## Al2Mg2O5 [Pbam]
DFT (r2SCAN) results
density: 3.80 g/cm³
energy above competing phases: 98 meV/atom
cohesive energy: 5.85 eV/atom

## Bi4Ca4Sn [P3m1]
DFT (r2SCAN) results
formation energy: -0.80 eV per atom

## Au3Os5Ta12W12 [Im-3]
DFT (r2SCAN) results
shear modulus: 125 GPa
Young's modulus: 324 GPa

## C4Mn2V3 [P-3m1]
DFT (r2SCAN) results
formation energy: -0.38 eV per atom

## MoO3Sn [P2_1/c]
r²SCAN+rVV10 results
formation energy: -1.85 eV per atom

## Mg2Sc2Te5 [P-1]
r²SCAN+rVV10 results
volume: 28.2 Å³ per atom

## MnN3Ti3 [P4/nmm]
DFT (r2SCAN) results
remark: the magnetic order is undecided
net magnetic moment: 0.00 μB per atom

## BaCr2O6Ru [Cmcm]
r²SCAN+U results
formation energy: -2.23 eV per atom

## calcite-type BO3V [R-3c], start: r²SCAN
DFT (r²SCAN) results
band gap of the r2SCAN run from which G0W0 starts: 0.40 eV

## CNb3 [C2/m], spin-unpolarized
DFT (r2SCAN) results
density: 7.96 g/cm³
cohesive energy: 7.13 eV/atom
states at Fermi level: 0.553 per eV per atom

## CoLaO3 [P2_1/m]
r²SCAN+U results
volume: 11.5 Å³ per atom
experiment: CoLaO3 (Pm-3m): volume = 11.15 Å³/atom (diffraction)

## FeHfSi3 [Amm2]
DFT (r2SCAN) results
largest atomic moment: 1.56 μB
magnetisation: 0.11 T
size of the spin polarisation at Fermi level: 1 %
lead of parallel spins over the best other order: -8.1 meV per magnetic atom

## Au4MoTe4 [P3]
r²SCAN+rVV10 results
volume: 23.9 Å³ per atom

## beta-HgS [F-43m]
r²SCAN+rVV10 results
density: 7.54 g/cm³
energy above competing phases: 42 meV/atom
cohesive energy: 2.11 eV/atom
states at Fermi level: 0.00 per eV per atom
experiment: density = 7.712 g/cm³ (sphalerite, 298 K, X-ray density), cohesive energy = 95 kcal/mol, or 2.06 eV per atom (four-coordinate structure)

## O2ScSr [P2_1/m]
DFT (r2SCAN) results
energy above competing phases: 43 meV/atom

## KBaNbMoO6 [P-43m]
DFT (r2SCAN) results
bulk modulus: 183 GPa

## LaNi2Te5Y [P4mm]
r²SCAN+rVV10 results
net magnetic moment: 0.00 μB per atom

## CdI2O [P2_1/c]
r²SCAN+rVV10 results
formation energy: -0.65 eV per atom

## Cs3Sb2Sm [Pccm]
r²SCAN+rVV10 results
remark: 4f moments left out
net magnetic moment: 0.00 μB per atom

## BaHg2(AsO4)2 [P-1]
AFQMC on cohesion (with the RPA's size correction) results
cohesive energy by AFQMC: 3.89 eV per atom
share of the cohesive energy that comes from correlation: 53 %

## Ir2O4Sb3 [P2_1/c], spin-unpolarized
r²SCAN+rVV10 results
density: 10.17 g/cm³
cohesive energy: 4.76 eV/atom
states at Fermi level: 0.128 per eV per atom

## BiCu4O3 [C2/m], spin-unpolarized
r²SCAN+rVV10 results
volume: 13.1 Å³ per atom

## NSbSc [C2/m], spin-unpolarized
r²SCAN+rVV10 results
volume: 18.4 Å³ per atom

## BaGe2NbN5 [P212121]
DFT (r2SCAN) results
formation energy: -0.67 eV per atom

## O4TiTl4 [P2_1/c]
DFT (r2SCAN) results
volume: 23.8 Å³ per atom

## PdSb4V3 [Cmcm]
DFT (r2SCAN) results
shear modulus: 43 GPa
Young's modulus: 111 GPa

## ordered Ba0.6Ca0.4O [P1]
DFT (r2SCAN) results
formation energy: -2.89 eV per atom

## S5Ta2 [P2_1/m]
r²SCAN+rVV10 results
largest atomic moment: 0.32 μB
magnetisation: 0.00 T
lead of parallel spins over the best other order: -33 meV per magnetic atom

## Br2Co2O5Sr3 [C2]
derived from the RPA on the spins' coupling (on r²SCAN+U's orbitals) results
lead of the best antiparallel order over parallel spins by the RPA: 156 meV per magnetic atom

## AlC5Cr2Ti4 [P6_3/mmc]
DFT (r2SCAN) results
bulk modulus: 201 GPa

## AcAgAsBiMg [P3m1]
r²SCAN+rVV10 results
bulk modulus: 57 GPa

## SrRu2Si [Cmcm]
DFT (r2SCAN) results
formation energy: -0.30 eV per atom